Crystal  Space group  System  experimental value  Theory  Remark  Calculated E$_{gap}$ [eV]
Bi2 Sb2 Se3 Te3  Cm  +3.38% shear deformation between [001] and [010]  -  HSE06 hybrid DFT  doubtful: the step to a band edge, which was taken from another method's bands, may not hold here  0.00
Al1 In2 O6 Sc1  R3  biaxial ε$_∥$ = +1.2%, (0001) plane  -  vdW-DF2  -  2.87
Al1 As1 In1 N1  Pmm2  biaxial ε$_∥$ = +1.5%, (001) plane  -  LAK  -  0.00
Pb2ZrTiO6  P4/mmm  -  -  mBJ  -  2.41
As1 K4 P1 Zn1  R3m  +3% [11$\bar{2}$0] uniaxial strain, lateral dimensions fixed  -  MS2  -  1.10
Li3N  P6/mmm  +0.5% biaxial strain in the (0001) plane  unstrained Li3N (P6/mmm): band gap = 2.2 eV (300 K)  PBE+D3(BJ)  -  1.09
Ag2 Ni1 Sn1  Pmm2  biaxial ε$_∥$ = +3%, (001) plane  -  GGA-PBE  -  0.00
zinc-blende aluminium phosphide  F$\bar{4}$3m  -  band gap = 2.45 eV (300 K)  PBE0  -  2.93
Be1 Cd2 Se4 Zn1  Pm  -  -  PBE0@PBE  -  2.52
w-boron nitride  P6$_3$mc  -  BN (h-BN, P63/mmc): band gap = 6.1 eV  GGA-PBEsol  -  5.06
Al1 In1 Mg1 O4  R3m  uniaxial strain ∥ [1$\bar{1}$00]: +2%  -  HSE06+D4  -  4.01
Mo2 Se3 Te1  Imm2  -  Mo2 Se3 Te1 (alloy, P63/mmc): optical gap = 1.42 eV (1 layer, photoluminescence peak)  vdW-DF2  -  0.72
orthorhombic MgSiN2  Pna21  +1% uniaxial strain along [100]  unstrained MgSiN2 (wurtzite-type superstructure, orthorhombic, Pna21): band gap = 5.6 eV (powder, X-ray absorption and emission spectroscopy)  HSE06@PBE  -  5.29
zinc-blende ZnSe  -  (111) plane strained biaxially by +2%, remaining dimensions unchanged  unstrained ZnSe (zincblende, F-43m): band gap = 2.7 eV (298 K)  GLLB-SC  -  1.80
Co1 Ge1 Pt3 Si3  Pm  uniaxial strain ∥ [100]: -1.5%  -  GGA-PBE  -  0.00
Al4 Co2 Rh1 Ru1  Pmm2  -  -  WC  -  0.00
Cu1 Ru2  I4/mcm  -  -  DFT-LDA  -  0.00
Br2 Nb1 S1 Se1  -  2D sheet  -  GLLB-SC  -  2.57
As4 Ga3 In1  Amm2  biaxial ε$_∥$ = +1.5%, (001) plane  In0.25Ga0.75As (alloy, F-43m): band gap = 1.18 eV (film, strained on GaAs, optical measurement)  B3PW91  -  0.86
Ba2 H3 N1 O6  P$\bar{6}$2m  biaxial ε$_∥$ = +1.2%, (0001) plane  -  GLLB-SC  -  4.47
As1 Nb3 P2  C2  biaxial ε$_∥$ = +1.6%, (100) plane  -  GGA-PBE  -  0.00
Hg$_2$O (mercurous oxide)  Pn$\bar{3}$m  -  -  HSE06 hybrid DFT  -  0.00
HfO$_2$ (hafnia)  Pca2$_1$  (010) plane strained biaxially by +2.4%, remaining dimensions unchanged  unstrained HfO2 (monoclinic, P21/c): band gap = 5.8 eV  HSE06@PBE  -  6.27
Ca1 La2 O6 Sn1  R$\bar{3}$  -  -  RPBE  -  3.96